[DFT (PBEsol)] Zr2GeSiS8 in Pmmm: ΔHf = -0.81 eV atom⁻¹
[DFT (PBEsol)] lead selenide in Fm-3m, lattice fixed to that of PbS: Voigt–Reuss–Hill shear modulus = 36.12 GPa, VRH Young's modulus = 94.48 GPa, single-crystal elastic constant C11 = 212.7 GPa, single-crystal elastic constant C12 = 16.67 GPa, single-crystal elastic constant C44 = 15.68 GPa, VRH Poisson's ratio = 0.308; vs lab value: unstrained PbSe (Fm-3m): Young's modulus = 64.3 GPa (polycrystal, resonant ultrasound spectroscopy), C11 = 124 GPa (300 K), C12 = 19 GPa (300 K), C44 = 15.9 GPa (300 K), Poisson's ratio = 0.28; unstrained PbSe (clausthalite, Fm-3m): shear modulus = 25.9 GPa
[PET-OMat-S (machine-learned potential)] hexagonal Gd2O3 in P-3m1 (remark: without LO-TO splitting): highest Γ-point phonon frequency = 459 cm-1; vs lab value: Gd2O3 (Ia-3): highest zone-centre phonon = 569 cm⁻¹ (powder, Raman)
[DFT (PBE)] RuCuAl4 in P4/nmm, under biaxial strain of -2% in the (001) plane (remark: without LO-TO splitting): highest Γ-point phonon frequency = 327 cm-1
[DFT (PBEsol)] alpha-Sn in Fd-3m: average volume per atom = 35.0 Å³/atom; vs lab value: volume = 34.19 Å³/atom (diffraction)
[rigid-ion Morse (force field)] BaSr2Ti3O9 in P-3m1 (remark: without LO-TO splitting): highest Γ-point phonon frequency = 788 cm-1
[DFT (PBEsol)] GeSb2SeTe3, sheet, +1% biaxial strain in its plane (remark: without LO-TO splitting): highest Γ-point phonon frequency = 181 cm-1
[WC] TiSiO4 in F222: calculated band gap = 3.65 eV
[SevenNet-0 (machine-learned potential)] Ta5As6 in P63/mcm: average volume per atom = 18.1 Å³/atom
[DFT (PBEsol)] delta′-niobium nitride, starting prototype: NiAs (remark: doubtful: it includes the strain energy of another functional's geometry): ΔE relative to P63/mmc = -35.57 meV atom⁻¹
[DFT (r2SCAN)] ordered Ga0.5Al0.5P in Cm: average volume per atom = 20.4 Å³/atom
[MACE-MPA-0 (machine-learned potential)] ordered Ta0.5Nb0.5MnRu2 in R-3m, under biaxial strain of -1% in the (0001) plane: average volume per atom = 14.8 Å³/atom